Simulation summary

| compound | symmetry | case | expt. | method | result |
|---|---|---|---|---|---|
| AlInSe<sub>2</sub> | No. 47 | 3 + 3 superlattice | - | MACE-MPA-0 (machine-learned potential) | formation enthalpy -0.51 eV/atom |
| 1T-NbS<sub>2</sub> | No. 164 | - | NbS2 (P-3m1): a = 3.42, c = 5.938 Å (film, 293 K, synchrotron powder XRD); NbS2 (phase not stated): density = 4.4 g/cm³ | r²SCAN+D3(BJ) | crystallographic density D<sub>x</sub> 4.526 g/cc; avg. NN distance r<sub>NN</sub> 2.471 Å; a-axis length 3.366 Å; unit cell dimension c 5.871 Å; avg. distance from S to its 3 NNs 2.471 Å |